At the GGA-PBE level, Ge2SiN4 (R3m) (+0.75% (0001) biaxial strain) shows a theoretical Eg^dir of 1.894 eV.
According to HSE06@PBE, alpha-quartz SiO2 (P3221) (-1.2% (10-10) biaxial strain) has a theoretical Eg^dir of 7.761 eV. As measured, unstrained SiO2 (P42/mnm) has an optical gap of 8.75 eV (single crystal, 290 K, optical absorption threshold).
At the HSE06@PBE level, InGaAl4N6 (Cm) (+1.6% biaxial strain in the (100) plane) shows a theoretical Eg^dir of 3.652 eV.
According to HSE06@PBE, GaAl2InO6 (Cm) (-1% (001) biaxial strain) has a theoretical Eg^dir of 3.933 eV.
At the GGA-PBEsol level, Mg2Zn2SeTe3 (Pm) (+3% (001) biaxial strain) shows a theoretical Eg^dir of 0.616 eV.
According to HSE, TiO2 (Fm-3m) (on the lattice of ZrO2) has a theoretical Eg^dir of 2.897 eV. Experiment gives unstrained TiO2 (anatase, I41/amd) a smallest direct gap of 3.5 eV.
According to HSE06@PBE, PbHg3Se2Te2 (Pm) has a theoretical Eg^dir of 0.808 eV.
At the PBE0@PBE level, 4H-SiC (P63mc) shows a theoretical Eg^dir of 5.046 eV. In the lab, SiC (cubic, F-43m) shows a smallest direct gap of 6.0 eV (300 K).
At the GW (G₀W₀@PBE) level, MgSiN2 (P3m1) shows a theoretical Eg^dir of 3.171 eV. Measurements on MgSiN2 (Pna21) find a smallest direct gap of 6.35 eV (film, optical transmittance).
At the HSE06@PBE level, ordered AlP0.5As0.5 (Cm) shows a theoretical Eg^dir of 2.434 eV.
According to LDA, ordered Ge0.25Si0.75O2 (C2) (biaxially strained by +2.4% in the (001) plane, cell otherwise fixed) has a theoretical Eg^dir of 4.678 eV.
At the HSE level, HScO2 (Pa-3) shows a theoretical Eg^dir of 5.985 eV.
According to GGA-PBE, Sr3Mo2O9 (R-3c) has a theoretical Eg^dir of 2.833 eV.
At the r²SCAN level, ordered Hf0.75Ti0.25O2 (I-42m) (uniaxial strain ε = +2.4% along [110]) shows a theoretical Eg^dir of 3.952 eV.
At the HSE06@PBE level, Li2SbNbO6 (R-3) (uniaxial strain ε = -1% along [11-20]) shows a theoretical Eg^dir of 5.246 eV.
At the HSE06@PBE level, BaSrZr2O6 (Fm-3m) (pressure: 16 GPa) shows a theoretical Eg^dir of 5.317 eV.